* InAlSb2 (P-4m2), -1.6% biaxial strain in the (001) plane: HSE calculated minimum direct energy gap 1.203 eV, energy difference ΔE with respect to the unstrained lattice 4.057 meV atom⁻¹, average in-plane stress (tensile positive) -1.291 GPa
* AuBa2CoN (P4/mmm): HSE lowest optical phonon frequency at Γ (imaginary shown as negative) 41.23 cm-1
* STeW (R3m): SevenNet-0+D3(BJ) (machine-learned potential) mean atomic volume 20.2 Å³/atom
* MgZr3N (Pmmm), -3.6% uniaxial strain along [100]: HSE mean atomic volume 18.6 Å³/atom
* Ga7PAs6 (I-4m2): r²SCAN conduction-band effective mass 0.06 m_e
* IrPtSi (F-43m): vdW-DF3-opt2 c44 60.02 GPa, isotropic Poisson ratio (VRH) 0.337, longitudinal sound velocity vl (polycrystalline) 4.887 km/s, polycrystalline transverse sound velocity 2.424 km/s, Debye temperature derived from elastic moduli 328.0 K
* MoO8V2 (Cmm2), -1.5% uniaxial strain along [010]: GW (G0W0 from HSE06) calculated bandgap 2.76 eV
* BeCd2Se3 (P3m1): MGGAC conduction-band effective mass 0.21 m_e
* GeN4Sc2Zn (I-4): GGA-PBEsol (remark: without LO-TO splitting) highest-frequency Γ mode without LO–TO splitting 685 cm-1
* ordered In0.6Ga0.4Sb (R3m): r2SCAN+SOC calculated bandgap 0.00 eV
* Sr2LaTaO6 (R-3): DD-RSH-CAM+SOC calculated bandgap 6.48 eV
* MgS2Se4Zn5 (Cm): GGA-PBEsol bulk modulus B 65 GPa
* Ca4CdSe6Sr (C2/m), -2.4% biaxial strain in the (010) plane: r2SCAN+SOC energy difference ΔE with respect to the unstrained lattice 10.29 meV atom⁻¹, average in-plane stress (tensile positive) -2.680 GPa
* CrFe2GaC (P4/mmm): SevenNet-0 (machine-learned potential) Γ-point frequency of the computational cell's topmost phonon branch 624.2 cm-1
* FrNbSe4Tl2 (I-42m): r2SCAN+D3(BJ)-ATM formation energy -0.89 eV atom⁻¹
* Ba2ZnSn (Fm-3m): HSE shear modulus (VRH average) 18.88 GPa, Hill Young's modulus EH 45.34 GPa, c11 46.16 GPa, c12 14.82 GPa, c44 21.38 GPa, isotropic Poisson ratio (VRH) 0.201
* ordered K0.5Na0.5SrBr3 (R3): DD-PBE0+SOC calculated minimum direct energy gap 7.219 eV
* Al4As4GaInP2 (Cm), +3% biaxial strain in the (100) plane: r²SCAN calculated bandgap 1.53 eV
* As4Ga2SnZn (I-42m): PET-MAD-S 1.6 (machine-learned potential) shear modulus (VRH average) 36.69 GPa, Hill Young's modulus EH 91.44 GPa, c11 92.97 GPa, c12 42.63 GPa, c13 43.83 GPa, c33 93.97 GPa
* CoMn2Zn (P4mm), +0.75% biaxial strain in the (100) plane: PET-OMat-S (machine-learned potential) mean atomic volume 12.0 Å³/atom
* AgCd2InS4 (I-42m), at 1.5 GPa: HSE calculated minimum direct energy gap 1.799 eV
* HfW2C2 (R-3m): PET-MAD-S 1.6 (machine-learned potential) (remark: without LO-TO splitting) highest-frequency Γ mode without LO–TO splitting 636 cm-1
* VCo5 (Cmmm): r²SCAN (remark: doubtful) formation energy -0.02 eV atom⁻¹
* ordered Ba0.5Sr0.5SnN2 (I-4), +1% uniaxial strain along [110], other dimensions held: GGA-PBEsol (remark: doubtful) low-frequency dielectric constant 17.8
* ordered Cd0.25Zn0.75O (R-3m): GGA-PBEsol mean atomic volume 10.5 Å³/atom
* Ag2Br6Hf (P-31m): rVV10 mean atomic volume 29.4 Å³/atom
* BeSe2Zn (I-42d), +1.5% shear strain between [110] and [001]: GGA-PBEsol calculated bandgap 2.47 eV
* Br2Se2Zr (C2/m): r2SCAN+rVV10 conduction-band effective mass 0.94 m_e
* C7Ge3Si4 (R3m): MACE-MPA-0 (machine-learned potential) formation energy 0.02 eV atom⁻¹
* NiRuY2 (P4/mmm): r²SCAN density of electronic states g(E) within roughly 0.2 eV on either side of the Fermi level 0.438 states/eV per atom, direction-averaged Drude plasma frequency 3.874 eV, Drude plasma frequency for light polarized in the basal plane 3.345 eV, unscreened plasma frequency along c 4.760 eV, directionally averaged resistivity–mean free path product 19.04 10⁻¹⁶ Ω m², resistivity–mean free path product in the basal plane 25.52 10⁻¹⁶ Ω m²
* Zr2TiCu (P4/mmm): PET-OMAD-S (machine-learned potential) lowest optical phonon frequency at Γ (imaginary shown as negative) 115.9 cm-1
* WZ aluminium arsenide: PET-OMat-S+D3(BJ) (machine-learned potential) mean atomic volume 22.8 Å³/atom; vs lab value: AlAs (F-43m): volume 22.67 Å³/atom (diffraction)